When unstrained ZnS (4-layer polytype, P63mc) is measured, the volume is 19.81 Å³/atom (diffraction). At the PBE level, 24R-ZnS (-1.5% biaxial strain in the (11-20) plane) shows an average volume per atom of 20 Å³/atom.
At the PBEsol level, ordered KGeBr₁.₅I₁.₅ in Cm shows an average volume per atom of 37 Å³/atom.
At the MACE-MPA-0 (machine-learned potential) level, FeB-type TiSi in Pnma (+2% uniaxial strain along [001]) shows an average volume per atom of 15 Å³/atom.
In the lab, LaTe (Fm-3m) shows a volume of 33.11 Å³/atom (diffraction). At the PET-MAD-S 1.6 (machine-learned potential) level, LaTe in P6₃/mmc shows an average volume per atom of 35 Å³/atom.
At the PET-OMat-S (machine-learned potential) level, ZrGeN2 in R-3m shows an average volume per atom of 13 Å³/atom.
According to PBEsol, Ba₂FeNbO₆ in P4/mmm (+0.75% biaxial strain in the (001) plane) has an average volume per atom of 13 Å³/atom.
At the PET-OMAD-S (machine-learned potential) level, ordered W₀.₂₅Mo₀.₇₅N in P-3m1 shows an average volume per atom of 10 Å³/atom.
Experimentally, CuNbO3 (C2/m) has a volume of 13.54 Å³/atom (diffraction). At the PBEsol level, CuNbO₃ in R-3c shows an average volume per atom of 11 Å³/atom.
At the revTPSS level, LaYLu₂O₆ in Pm (+1% uniaxial strain along [100]) shows an average volume per atom of 13 Å³/atom.
At the PET-OMat-S (machine-learned potential) level, Nb₂VN₃ in Immm (at 3 GPa) shows an average volume per atom of 10 Å³/atom.
In the lab, unstrained RuB2 (Pmmn) shows a volume of 8.97 Å³/atom (diffraction). According to PET-MAD-S 1.6 (machine-learned potential), orthorhombic RuB₂ (-0.8% uniaxial strain along [100]) has an average volume per atom of 9 Å³/atom.
At the PBEsol level, Ni₂Au₂In₃Sn₃ in P3m1 (+0.8% biaxial strain in the (10-10) plane) shows an average volume per atom of 21 Å³/atom.
As measured, unstrained ThCr2B6 (Immm) has a volume of 9.67 Å³/atom (diffraction). At the SevenNet-l3i5 (machine-learned potential) level, ThCr₂B₆ in Immm (-1% uniaxial strain along [001]) shows an average volume per atom of 9 Å³/atom.
According to Tersoff (force field), CSi₇ in Cm (+0.75% biaxial strain in the (001) plane) has an average volume per atom of 17 Å³/atom.
At the PBE level, HfZrCN in Pmm2 shows an average volume per atom of 12 Å³/atom.
At the PET-MAD-S 1.6 (machine-learned potential) level, W₂Hf₃C₅ in I-4m2 shows an average volume per atom of 14 Å³/atom.
At the GFN1-xTB (tight binding) level, In₅AlN₆ in P3m1 shows an average volume per atom of 17 Å³/atom.
According to PBE, ordered Si₀.₅Ge₂.₅Sb₄ in Pm has an average volume per atom of 34 Å³/atom.
At the r2SCAN level, PbHfH₆ in R-3m shows an average volume per atom of 9 Å³/atom.
In the lab, SiO2 (P41212) at ambient pressure shows a volume of 14.35 Å³/atom (diffraction). At the non-SCC DFTB (tight binding) level, α-cristobalite SiO₂ in P4₁2₁2 (at 4 GPa) shows an average volume per atom of 11 Å³/atom.
At the PBEsol level, ordered Ta₀.₂₅Nb₀.₇₅N in Imm2 (+1.2% biaxial strain in the (001) plane) shows an average volume per atom of 11 Å³/atom.
At the PBEsol level, Ga2Al2AsSb3 in R3m (-1.5% biaxial strain in the (0001) plane) shows an average volume per atom of 27 Å³/atom.
At the PET-OMat-S (machine-learned potential) level, HfVN₂ in P-6m2 shows an average volume per atom of 10 Å³/atom.
According to PET-MAD-S 1.6 (machine-learned potential), Li₅CuCl₆ in C2/m has an average volume per atom of 17 Å³/atom.